When a P-on-N substitution (next to 3 Ga and 1 In) in Ga3InN2As2 (R3m) (1 out of 8) is calculated with GGA-PBEsol (remark: doubtful), the substitution energy is -1.2 eV. As measured, PbTe (Fm-3m) has a band gap of 0.26 eV. When the lead telluride PbTe (Cmcm) is calculated with DFT-LDA, the computed band gap is 0.0 eV. We ran GGA-PBEsol on a Be-on-Ga substitution (next to 3 As and 1 P) in Ga3InPAs3 (Pmm2) (1 out of 12) and found that its computed widest gap near the Fermi level is 0.614 eV and its computed gap between filled and empty levels is 0.000 eV. We ran PET-OMat-S (machine-learned potential) on a (101) slab of vanadium tungsten germanide VWGe4 (P4/mmm) (thickness t = 9.1 Å) and found that its surface energy is 1.4 J/m². We ran r2SCAN meta-GGA on Ag3Al5 (P2/m) and found that its lattice constant a is 6.651 Å, its lattice constant b is 2.988 Å and its lattice constant c is 6.946 Å. When a neutral Te monovacancy (next to 1 Cr and 2 Ti) in titanium chromium telluride Ti3CrTe8 (R-3m) (24-atom host supercell) is calculated with rVV10, the density of states within about 0.4 eV of the Fermi level is 0.530 states/eV per atom, the spin polarisation near the Fermi level is 19.62 %, the net spin moment of the cell is 6.577 μB and the largest spin moment on one atom is 3.166 μB. We ran r2SCAN meta-GGA on a neutral Y monovacancy (site 1 of 2) in yttrium indium telluride Y6InTe5 (C2/m) (36-atom host supercell) and found that its density of states within about 0.4 eV of the Fermi level is 0.356 states/eV per atom. We ran PBEsol+D3 on a neutral Na antisite on the Li site in LiNaH2S2 (C2) (24-atom supercell, referenced to the pure elements) (remark: doubtful: it includes the strain energy of another functional's geometry) and found that its formation energy is 0.4 eV. When ordered Sr0.5Ca0.5Te2(100) surface (P4/nbm) (thickness t = 13.7 Å) is calculated with sX-LDA, the computed smallest direct gap is 1.407 eV. We ran r²SCAN+D3(BJ) on SnGe2C (P-6m2) and found that its computed gap between filled and empty levels is 0.000 eV. We ran HSE06 hybrid DFT on intermetallic Ta5W3 (P4/mmm) and found that its density of states within about 0.2 eV of the Fermi level is 0.726 states/eV per atom. When a P-on-S substitution (3-fold site) in CoS2Cl2 (C2/m) (1 out of 12) is calculated with GGA-PBEsol, the net spin moment of the cell is 1 μB and the largest spin moment on one atom is 0.274 μB.